Computed values

Formula, Space group, System, Theory, Cell volume per atom [Å^3/atom], lab value
hexagonal Mg2HgO3, P-6m2, -, DFT (r2SCAN), 13.5, -
t-HfO2, -, at p = 5 GPa, DFT (r2SCAN), 10.7, HfO2 (P21/c) at ambient pressure: volume 11.53 Å³/atom (diffraction)